formula, symmetry, theory, remark, result, measured
chalcopyrite CuBSe2, -, r²SCAN, -, high-frequency dielectric constant 8.85; vibrational part of the static dielectric constant 1.06; refractive index n 2.97; refractive index anisotropy (Δn) 0.025; reflectivity below the band gap 0.247; optical polarizability 11.7 Å³ per formula unit, -
monoclinic Eu6Mg7H26, C2/m, r²SCAN and HSE06, has imaginary modes, high-frequency dielectric constant 4.69; refractive index n 2.17; refractive index anisotropy (Δn) 0.028; reflectivity below the band gap 0.136; optical polarizability 58.2 Å³ per formula unit; highest polar longitudinal optical phonon frequency 1439 1/cm, -
orthorhombic Y2Se2S, Cmcm, r²SCAN, -, high-frequency dielectric constant 7.33; vibrational part of the static dielectric constant 10.8; refractive index n 2.71; refractive index anisotropy (Δn) 0.078; reflectivity below the band gap 0.212; optical polarizability 20.0 Å³ per formula unit, -
monoclinic Ca2CrTaO6, C2/m, HSE06, -, high-frequency dielectric constant 4.39; refractive index n 2.09; refractive index anisotropy (Δn) 0.015; reflectivity below the band gap 0.125; optical polarizability 14.6 Å³ per formula unit, -
triclinic Cs2Li2TiO4, P-1, r²SCAN, -, high-frequency dielectric constant 3.13; vibrational part of the static dielectric constant 6.58; refractive index n 1.77; refractive index anisotropy (Δn) 0.027; reflectivity below the band gap 0.077; optical polarizability 15.2 Å³ per formula unit, -
tetragonal CsKNa2Li12Si4O16, I4/m, r²SCAN, -, high-frequency dielectric constant 2.63; vibrational part of the static dielectric constant 7.12; refractive index n 1.62; refractive index anisotropy (Δn) 0.011; reflectivity below the band gap 0.056; optical polarizability 32.3 Å³ per formula unit, -
rhombohedral MgC2S2O6F6, R-3, r²SCAN and r²SCAN+rVV10, -, high-frequency dielectric constant 2.11; vibrational part of the static dielectric constant 1.16; refractive index n 1.45; refractive index anisotropy (Δn) 0.009; reflectivity below the band gap 0.034; optical polarizability 13.8 Å³ per formula unit, -
cubic CaSiF6, Fm-3m, HSE06, -, high-frequency dielectric constant 1.75; refractive index n 1.32; refractive index anisotropy (Δn) 0.000; reflectivity below the band gap 0.019; optical polarizability 5.81 Å³ per formula unit, -
triclinic Fe2P2O7, P-1, PBEsol+U, -, high-frequency dielectric constant 3.35; vibrational part of the static dielectric constant 7.57; refractive index n 1.83; refractive index anisotropy (Δn) 0.044; reflectivity below the band gap 0.086; optical polarizability 12.9 Å³ per formula unit, -
cubic Rb2KYF6, Fm-3m, r²SCAN, has imaginary modes, high-frequency dielectric constant 1.98; refractive index n 1.41; refractive index anisotropy (Δn) 0.000; reflectivity below the band gap 0.029; optical polarizability 11.9 Å³ per formula unit; highest polar longitudinal optical phonon frequency 494 1/cm, -
Pr5C2Cl9, P-1, r²SCAN, has imaginary modes, high-frequency dielectric constant 4.90; refractive index n 2.21; refractive index anisotropy (Δn) 0.258; reflectivity below the band gap 0.143; optical polarizability 52.7 Å³ per formula unit; highest polar longitudinal optical phonon frequency 1133 1/cm, -
LiHoP4O12, C2/c, r²SCAN, -, high-frequency dielectric constant 2.61; vibrational part of the static dielectric constant 3.65; refractive index n 1.62; refractive index anisotropy (Δn) 0.021; reflectivity below the band gap 0.055; optical polarizability 18.3 Å³ per formula unit, -
monoclinic Gd2Te4O11, C2/c, HSE06, -, high-frequency dielectric constant 4.19; refractive index n 2.05; refractive index anisotropy (Δn) 0.266; reflectivity below the band gap 0.118; optical polarizability 31.1 Å³ per formula unit, -
Cs2PSe5, P-1, r²SCAN and r²SCAN+rVV10, -, high-frequency dielectric constant 4.60; vibrational part of the static dielectric constant 2.60; refractive index n 2.14; refractive index anisotropy (Δn) 0.191; reflectivity below the band gap 0.132; optical polarizability 36.0 Å³ per formula unit, -
triclinic SrHgAs2O7, P-1, HSE06, -, high-frequency dielectric constant 3.31; refractive index n 1.82; refractive index anisotropy (Δn) 0.074; reflectivity below the band gap 0.085; optical polarizability 16.1 Å³ per formula unit, -
cubic Zn4B6O12Se, I-43m, r²SCAN, -, high-frequency dielectric constant 3.35; vibrational part of the static dielectric constant 4.32; refractive index n 1.83; refractive index anisotropy (Δn) 0.000; reflectivity below the band gap 0.086; optical polarizability 23.7 Å³ per formula unit, -
BaCaAl4O8, Imm2, HSE06, -, high-frequency dielectric constant 2.83; refractive index n 1.68; refractive index anisotropy (Δn) 0.016; reflectivity below the band gap 0.065; optical polarizability 16.6 Å³ per formula unit, -
trigonal Zn4MnS5, P3m1, r²SCAN and HSE06, -, high-frequency dielectric constant 5.11; vibrational part of the static dielectric constant 2.97; refractive index n 2.26; refractive index anisotropy (Δn) 0.016; reflectivity below the band gap 0.149; optical polarizability 27.5 Å³ per formula unit, -
triclinic SnSb2Se5, P1, HSE06, -, high-frequency dielectric constant 6.60; refractive index n 2.57; refractive index anisotropy (Δn) 0.545; reflectivity below the band gap 0.193; optical polarizability 41.3 Å³ per formula unit, -
tetragonal HgBeSe2, I-42d, r²SCAN, -, high-frequency dielectric constant 7.88; vibrational part of the static dielectric constant 7.59; refractive index n 2.81; refractive index anisotropy (Δn) 0.174; reflectivity below the band gap 0.225; optical polarizability 14.9 Å³ per formula unit, -
MnGaF5·2H2O, Imma, r²SCAN+U and HSE06, -, high-frequency dielectric constant 2.10; vibrational part of the static dielectric constant 4.20; refractive index n 1.45; refractive index anisotropy (Δn) 0.032; reflectivity below the band gap 0.034; optical polarizability 8.58 Å³ per formula unit, -
trigonal NaCaAlF6, P321, r²SCAN, -, high-frequency dielectric constant 1.91; vibrational part of the static dielectric constant 3.93; refractive index n 1.38; refractive index anisotropy (Δn) 0.001; reflectivity below the band gap 0.026; optical polarizability 6.45 Å³ per formula unit, -
orthorhombic RbCdCl3, Pnma, HSE06, -, high-frequency dielectric constant 2.93; refractive index n 1.71; refractive index anisotropy (Δn) 0.039; reflectivity below the band gap 0.069; optical polarizability 12.4 Å³ per formula unit, "refractive index 1.696 (powder, at 589 nm, middle principal value, grain immersion in white light)"
orthorhombic MgScCrS4, Imma, r²SCAN and PBEsol+U, -, high-frequency dielectric constant 7.29; vibrational part of the static dielectric constant 5.53; refractive index n 2.70; refractive index anisotropy (Δn) 0.095; reflectivity below the band gap 0.211; optical polarizability 22.9 Å³ per formula unit, -